DFT results

DFT (LDA) run on LiSc2AuO2Te2 (P-4m2) finished: V/N = 16.9 Å^3/atom
DFT-HSE06 run on SnSe2 (tin diselenide) (I-42d, no. 122), -4.5% uniaxial strain along [110] finished: V/N = 32.6 Å^3/atom; vs observed: unstrained SnSe2 (P-3m1): volume = 25.74 Å³/atom (diffraction)
DFT-PBEsol run on VNi6In (P4/mmm, no. 123) finished: V/N = 11.6 Å^3/atom
r2SCAN+D3(BJ) run on 3R-WS2 (R3m), -1.2% biaxial strain in the (0001) plane finished: V/N = 17.6 Å^3/atom; vs observed: unstrained WS2 (R3m): volume = 17.74 Å³/atom (diffraction)
DFT-r2SCAN run on LiZrRhSn (F-43m, no. 216) finished: V/N = 16.7 Å^3/atom
rSCAN run on LiNbO3-type magnesium titanate (R3c, no. 161) finished: V/N = 10.1 Å^3/atom; vs observed: MgTiO3 (R-3): volume = 10.25 Å³/atom (diffraction)
SCAN+rVV10 run on wurtzite beryllium sulfide, at 4.5 GPa finished: V/N = 13.7 Å^3/atom
DFT-r2SCAN run on CaCoMnGe2 (I-4m2) (remark: doubtful) finished: V/N = 17.4 Å^3/atom
DFT-PBEsol run on LiInS2 (lithium thioindate) (P-3m1, no. 164) finished: V/N = 18.4 Å^3/atom; vs observed: LiInS2 (Pna21): volume = 22.43 Å³/atom (diffraction)
SevenNet-0 (machine-learned potential) run on NiZnSi (P42/mmc) finished: V/N = 14.2 Å^3/atom
DFT-r2SCAN run on Ta2AuGa (Cmm2, no. 35) finished: V/N = 17.1 Å^3/atom
rev-vdW-DF2 run on MgTi2C (R3m, no. 160) finished: V/N = 15.3 Å^3/atom
DFT (LDA) run on Co2FeAl (Fm-3m), -2% biaxial strain in the (001) plane finished: V/N = 10.6 Å^3/atom
DFT-PBEsol run on MoCd4 (Im-3m, no. 229) finished: V/N = 25.8 Å^3/atom
DFT-PBEsol run on Rh2CuAl (P4/mmm, no. 123) finished: V/N = 12.8 Å^3/atom
DFT-HSE06 run on TaMo7 (P4/mmm, no. 123) finished: V/N = 15.7 Å^3/atom